DFT results

Within PET-OMAD-S (machine-learned potential), cubic Cu-Zn-Pd compound Cu2ZnPd (Fm-3m) is found to have an E_f of -0.18 eV per atom.

Within SevenNet-l3i5 (machine-learned potential), Ga2Al2As2PSb (P2) (remark: without LO-TO splitting) is found to have a highest-frequency Γ mode without LO–TO splitting of 372 cm^-1.

Within PBEsol, tetragonal Hf-Pt-Rh compound Hf4PtRh (P4/mmm) is found to have a lowest ω_opt(Γ) (< 0 if imaginary) of 60.34 cm^-1, a phonon-induced electrical resistivity parallel to the basal plane at room temperature of 23.09 μΩ cm, a c-axis resistivity due to electron-phonon scattering at room temperature of 28.77 μΩ cm, a λ of 0.461 and an electron MFP at room temperature of 5.171 nm.

Within r2SCAN, half-Heusler TaIrGe (-1% isotropic strain within the (110) plane) is found to have a volume per atom of 17.7 Å^3/atom.

Within r2SCAN+rVV10, hexagonal Zr-Pd-Mg compound ZrPd2Mg (P63/mmc) is found to have a mean density of states in a window of roughly ±0.2 eV centred on E_F of 0.599 states/eV per atom.

rhombohedral Ge3Pb3C2 (R3m) was studied in r2SCAN (remark: without LO-TO splitting), where its highest-frequency Γ mode without LO–TO splitting equals 733 cm^-1.

In experiments on unstrained NiGe (Pnma), the volume is 13.40 Å³/atom (diffraction). orthorhombic NiGe (Pnma) (+0.8% isotropic strain within the (010) plane) was studied in r2SCAN, where its volume per atom equals 13.4 Å^3/atom.

Within HISS, monoclinic titanium molybdenum carbide Ti2Mo2C3 (C2/m) (lattice fixed to that of Ti2Cr2C3) is found to have a calculated band gap E_g of 0.00 eV.

Within PBEsol, rhombohedral lithium molybdenum chloride LiMoCl6 (R-3) is found to have a mean density of states in a window of roughly ±0.2 eV centred on E_F of 0.581 states/eV per atom, a near-E_F spin polarization of 98.72 %, a Hill-averaged shear modulus G_H of 11.41 GPa, a polycrystalline Young's modulus (Hill) of 28.12 GPa, an elastic stiffness constant C11 of 29.99 GPa and an elastic stiffness constant C12 of 8.30 GPa.

Within HSE06, trigonal potassium lithium iridium hydride K2LiIrH6 (P-3m1) is found to have a calculated band gap E_g of 4.61 eV.

cubic Hf-Co-Ga compound HfCo2Ga (Fm-3m) (under uniaxial strain of -2% in the [111] direction) was studied in revTPSS, where its mean density of states in a window of roughly ±0.2 eV centred on E_F equals 0.349 states/eV per atom, its Fermi velocity averaged over the Fermi surface equals 3.946 10⁵ m/s, its near-E_F spin polarization equals 91.94 % and its maximum site-projected spin moment equals 0.609 μ_B.

Within PBEsol, tetragonal La-Gd-In compound LaGd2In (P4/mmm) (remark: not the ground state) is found to have a total magnetic moment per atom of 3.66 μ_B/atom.